Compound  Symmetry  System  Method  Mean atomic volume [Å^3/atom]  experiment
MgPb3Sn2S6  C2/m  at 4 GPa  PBEsol  22  -
PtAl7  Fm-3m  -  LDA  15  -
Sc3Au2Zn  P4/mmm, no. 123  -  LDA  18  -
Ni3AuIn8  Pm-3m, no. 221  -  LDA  19  -
SrCaAg4S4  C2/m  -  MS-B86bl  22  -
Ag4Se3  I41/amd  -  PBEsol  27  -
strontium dialuminate  C2/c, no. 15  -2% uniaxial strain along [010]  SevenNet-0 (machine-learned potential)  13  unstrained SrAl4O7 (C2/c): volume = 13.03 Å³/atom (diffraction)
Hf2ZrIn9  Fmmm, no. 69  -  SG4  22  -
NaRuF6  R-3, no. 148  -  BLYP  14  -
YScO4  Cm  +2% biaxial strain in the (010) plane  MACE-MPA-0 (machine-learned potential)  12  -
BaSrCa2Bi2O  I4mm, no. 107  -  MS2  30  -
Cd3Hg2Zn3S8  P3m1  -1% biaxial strain in the (0001) plane  PBEsol  22  -